DFT results

Crystal & Symmetry & Theory & Result & expt. \\
\hline
C$_6$H$_8$BKN$_4$ & Cmc2$_1$ & hybrid DFT (HSE06) & theoretical smallest direct gap 5.83 eV; theoretical band gap with SOC 5.76 eV & - \\
CaCo(AsO$_4$)(OH) & P2$_1$2$_1$2$_1$ & r2SCAN+U & theoretical band gap 2.95 eV & - \\
Y5Se7 & C2/m & r2SCAN+rVV10 & volume 25.7 Å3/atom & - \\
CsK2Tl3F6 & C2/m & DFT (r2SCAN) & VB1–VB2 splitting 0.40 eV & - \\
rhenium phosphide Re$_2$P & Pnma & DFT (r2SCAN) & K$_0$ 316 GPa & bulk modulus 304 GPa (powder) \\
ordered ZrBr$_{1.5}$Cl$_{0.5}$ & Pmn2$_1$ & r2SCAN+rVV10 shifted to the HSE06 gap & theoretical absorption onset energy minus bandgap 0.18 eV; energy at which direct absorption first reaches 10 per micrometre 1.40 eV; direct absorption coefficient at 589 nm 17 per μm; limiting efficiency of a 0.5-micrometre-thick solar cell based on the direct absorption spectrum 28.0 % & - \\
Ni2SnTe3 & P-3m1 & r2SCAN+rVV10 & occupation n_3d per Ni atom 8.9; occupied Ni 3d band center relative to the Fermi level -2.48 eV; occupation n_5s per Sn atom 1.8; occupied Sn 5s band center relative to the Fermi level -7.04 eV; occupation n_5p per Sn atom 2.4; occupied Sn 5p band center relative to the Fermi level -3.32 eV & - \\
Zn4(C2O4)(PO4)2·2H2O & P21/c & r2SCAN+rVV10 & enthalpy of formation -1.71 eV atom⁻¹ & - \\
intermetallic Ag$_2$AuZn$_5$ & I4/mmm & DFT (r2SCAN) & Ag 4d contribution to N(E$_F$) in states per eV per Ag atom 0.031; Au 5d contribution to N(E$_F$) in states per eV per Au atom 0.055; Zn 3d contribution to N(E$_F$) in states per eV per Zn atom 0.004 & - \\
strontium uranium vanadium oxide Sr$_2$UVO$_6$ & P2$_1$/c & r2SCAN+U & V–O nearest-neighbor distance 2.01 Å; U–O nearest-neighbor distance 2.12 Å; Sr–O nearest-neighbor distance 2.53 Å & - \\
Hf$_2$Co$_2$Pt$_2$ZnAl & P$\bar{4}$m2 & DFT (r2SCAN) & Hf–Pt nearest-neighbor distance 2.68 Å; Pt–Al nearest-neighbor distance 2.68 Å; Hf–Co nearest-neighbor distance 2.70 Å; Co–Zn nearest-neighbor distance 2.71 Å & - \\
thallium indium uranium iodide Tl$_2$InUI$_6$ & R3 & hybrid DFT (HSE06) & theoretical band gap 2.59 eV & - \\
thulium nickel germanide TmNiGe & Pnma & DFT (r2SCAN) & optical dielectric constant (real part, 633 nm) 2.9; imaginary dielectric function ε$_2$(633 nm) 17 & - \\
intermetallic LaMg$_2$Al$_2$ & I4/mmm & DFT (r2SCAN) & occupation n_5d per La atom 2.3; occupied La 5d band center relative to the Fermi level -1.61 eV; occupation n_4f per La atom 0.1; occupied La 4f band center relative to the Fermi level -1.23 eV; occupation n_3p per Al atom 2.9; occupied Al 3p band center relative to the Fermi level -1.84 eV & - \\
magnesium rhodium zinc silicide Mg$_2$Rh$_5$ZnSi$_2$ & P4/mbm & DFT (r2SCAN) & width of the hyperbolic region 0.00 eV; mean imaginary dielectric constant ε₂ due to interband transitions at wavelengths of 800 to 2500 nm 37 & - \\
Nb$_4$SnC$_2$N & P$\bar{6}$m2 & DFT (r2SCAN) & EFG V$_{zz}$ (Sn) -27.1 ×10²¹ V/m²; quadrupole asymmetry parameter for tin 0.00; EFG V$_{zz}$ (C) 0.39 ×10²¹ V/m²; quadrupole asymmetry parameter for carbon 0.00; EFG V$_{zz}$ (N) -0.50 ×10²¹ V/m²; quadrupole asymmetry parameter for nitrogen 0.00 & - \\